{"formula": "GaF3", "sg": "R-3c", "xc": "PBE", "total (electronic + ionic) dielectric constant": 7}
{"formula": "InGa2P3", "sg": "I-4m2", "xc": "PBEsol", "remark": "doubtful", "total (electronic + ionic) dielectric constant": 13}
{"formula": "NaInO2", "sg": "No. 166", "case": "+2.4% biaxial strain in the (0001) plane", "xc": "PBE", "total (electronic + ionic) dielectric constant": 12}
{"formula": "ordered Sn0.5Si0.5O2", "sg": "No. 65", "case": "-0.5% uniaxial strain along [001]", "xc": "PBE", "total (electronic + ionic) dielectric constant": 14}
{"formula": "rutile GeO2", "sg": "No. 136", "case": "+1.2% biaxial strain in the (001) plane", "observed": "unstrained GeO2 (P42/mnm): static permittivity 14.5 (single crystal, in the basal plane, infrared reflectance)", "xc": "PBEsol", "total (electronic + ionic) dielectric constant": 15}
{"formula": "AlCl3", "sg": "No. 12", "case": "at 1 GPa", "xc": "PBE+D3(BJ)", "total (electronic + ionic) dielectric constant": 6}
{"formula": "ThTi2O6", "sg": "No. 15", "case": "+1% uniaxial strain along [010], other dimensions held", "xc": "r2SCAN", "total (electronic + ionic) dielectric constant": 36}
{"formula": "SnCO4", "sg": "No. 82", "case": "+2.4% biaxial strain in the (001) plane, other dimensions held", "xc": "PBE", "total (electronic + ionic) dielectric constant": 7}
{"formula": "ScInN2", "sg": "P4/mmm", "xc": "PBE", "remark": "doubtful", "total (electronic + ionic) dielectric constant": 76}
{"formula": "B8 BaO", "case": "+0.5% biaxial strain in the (0001) plane", "observed": "unstrained BaO (Fm-3m): static permittivity 34 (dielectric measurement up to radio frequencies)", "xc": "PBE", "remark": "doubtful", "total (electronic + ionic) dielectric constant": 32}
{"formula": "Nb2O5", "sg": "No. 55", "observed": "Nb2O5 (amorphous): static permittivity 41.4 (ac value)", "xc": "r2SCAN", "total (electronic + ionic) dielectric constant": 19}
{"formula": "ScGaAl2O6", "sg": "No. 146", "xc": "PBE", "total (electronic + ionic) dielectric constant": 15}